First-principles data

[PBE+D3(BJ)] BiSbSe3 (No. 8), nanosheet, 2-layer slab (remark: doubtful): ionization energy = 5.50 eV
[GGA-PBE] InGa2As3 (No. 119), (100) face, film thickness 6.2 Å: ionization energy = 4.90 eV
[r2SCAN meta-GGA] BAs (P63/mmc), sheet, 1 layer: ionization energy = 5.12 eV
[r2SCAN+D3(BJ)-ATM] C (No. 148), (10-11) face, H-passivated thin film, t = 10.3 Å: ionization energy = 4.03 eV
[GGA-PBEsol] HfZrO4 (No. 7), (010) face, film thickness 10.1 Å: ionization energy = 7.10 eV
[GGA-PBE] BAlP2 (No. 160), (11-20) face, film thickness 5.3 Å: ionization energy = 4.60 eV
[DFT-LDA] W2Se3S (No. 8), nanosheet, layer number N = 1: ionization energy = 5.51 eV
[r2SCAN meta-GGA] Cd2Zn2S3Te (No. 156), (11-20) face, film thickness 8.1 Å: ionization energy = 5.64 eV
[GGA-PBEsol] NaLiCl2 (R-3m), (11-20) surface, 7.5 Å film: ionization energy = 6.55 eV
[GGA-PBEsol] PdSeS (No. 29), (100) face, film thickness 8.5 Å: ionization energy = 5.17 eV
[DFT-LDA] AlB3N4, sheet: ionization energy = 5.86 eV
[PBE0@PBE] Sb2S3 (No. 62), nanosheet, layer number N = 1: ionization energy = 6.07 eV
[optB88-vdW] SnSSe (No. 8), nanosheet, 2-layer slab (remark: doubtful): ionization energy = 6.27 eV
[GGA-PBEsol] TiO2 (No. 62), (010) face, film thickness 5.6 Å: ionization energy = 7.86 eV [expt.: TiO2 (anatase, I41/amd): ionisation energy = 7.3 eV (valence band maximum relative to vacuum)]
[GGA-PBE] Sc2In2AlN5 (No. 44), (010) face, film thickness 9.2 Å: ionization energy = 4.17 eV
[PBE+D3(BJ)] orthorhombic SiP, nanosheet, layer number N = 1: ionization energy = 5.75 eV
[DFT-LDA] Na2HCl, (11-20)-oriented slab, thickness ≈ 7 Å, indexed as {110} in the underlying cubic cell, I substituted for the outermost Cl: ionization energy = 5.46 eV
[GGA-PBEsol] Mg3F2Br4 (I4/mmm), (100) surface, 3.9 Å film: ionization energy = 6.77 eV
[PBE0@PBE] Al2SeS (No. 160), nanosheet, 2-layer slab (remark: doubtful): ionization energy = 6.60 eV
[LDA+SOC] orthorhombic GeS, nanosheet, 3-layer slab: ionization energy = 5.12 eV [expt.: GeS (orthorhombic layered, Pnma): ionisation energy = 5.74 eV (XPS)]
[DFT-LDA] In2GaAlSb4 (No. 156), (11-20) face, film thickness 6.7 Å: ionization energy = 5.02 eV
[r2SCAN meta-GGA] BiSbTe3, In_Bi in a sheet, site fraction 1/4 (remark: doubtful): ionization energy = 5.29 eV
[DFT-LDA] CdMgTe2 (No. 156), (11-20) face, film thickness 11.4 Å: ionization energy = 5.75 eV
[revPBE] gamma-CuBr, (110) face, film thickness 10.1 Å: ionization energy = 4.36 eV